Simulation summary

| crystal | space group | case | method | remark | result | experiment |
|---|---|---|---|---|---|---|
| Ca2Al2In | Immm | on the lattice of Ca2Zn2In | r²SCAN | - | room-temperature resistivity 25.1 μΩ-cm | - |
| Rb4Au4Se2TeS | Imm2 | - | r2SCAN+SOC | - | cell volume per atom 33.7 Å³/atom | - |
| Ta2CuAl5 | P4/mmm | - | mBEEF | doubtful: it includes the strain energy of another functional's geometry | ΔH_f -0.22 eV/atom | - |
| ferroelectric LiNbO3 | R3c | -2% biaxial strain in the (0001) plane | BLYP | - | cell volume per atom 11.0 Å³/atom | unstrained LiNbO3 (R3c): volume = 10.62 Å³/atom (293 K, diffraction) |
| Ag2LiRhH6 | P-3m1 | - | optB88-vdW | - | θ_D from the mean sound velocity 184.5 K | - |
| zinc-blende GaAs | F-43m | +2% biaxial strain in the (110) plane | HSE06 | - | calculated minimum vertical band gap 0.976 eV | unstrained GaAs (F-43m): band gap = 1.4 eV (300 K) |
| Fe2Pt3Mn | C2/m | - | PBEsol | not the ground state | ΔH_f -0.21 eV/atom | - |
| LaScSe2 | R-3m | on the lattice of YScSe2 | PBEsol | - | mean density of states in a window of roughly ±0.2 eV centred on E_F 0.533 states/eV per atom; Fermi velocity averaged over the Fermi surface 6.087 10⁵ m/s; orientationally averaged unscreened plasma frequency 5.500 eV; ab-plane unscreened plasma frequency 5.330 eV; c-axis Drude plasma frequency 5.826 eV; direction-averaged ρλ 11.72 10⁻¹⁶ Ω m² | - |
| CaAg5Ga | I-4m2 | - | HSE06 | - | calculated E_g 0.00 eV | - |
| Be2Hg4TeSe5 | Cm | -4.5% biaxial strain in the (001) plane | HLE17 | - | calculated minimum vertical band gap 0.683 eV | - |
| Cs2Bi2O5 | P1 | -1.5% uniaxial strain along [100] | r²SCAN | - | long-wavelength refractive index n_∞ averaged over polarisation directions 1.905 | - |
| CuGaCl4 | I-4 | - | r²SCAN | doubtful: it relaxed to a cell whose proportions differ from the given one's by over 8% | cell volume per atom 25.0 Å³/atom | CuGaCl4 (P-42c): volume = 24.90 Å³/atom (288 K, diffraction) |
| MgCuP | P4/nmm | - | r²SCAN | - | orientationally averaged effective hole mass (harmonic average) 0.197 m0; modulus of rigidity (Hill average) 49.75 GPa; E_Hill 128.8 GPa; stiffness matrix element C11 194.1 GPa; stiffness matrix element C12 30.27 GPa | - |
| AuBi | Cmcm | - | r²SCAN | - | lowest zone-center optical phonon frequency (negative if imaginary) 50.45 cm^-1 | - |
| SrPb3S4 | Cmmm | - | PBEsol | - | modulus of rigidity (Hill average) 31.36 GPa; E_Hill 79.81 GPa; Poisson's ratio ν_H in the Hill approximation 0.272; polycrystalline longitudinal sound velocity 3.873 km s⁻¹; aggregate shear-wave velocity V_S 2.167 km s⁻¹ | - |
| ReAlSn | I4mm | - | HSE06 | - | calculated E_g 0.94 eV | - |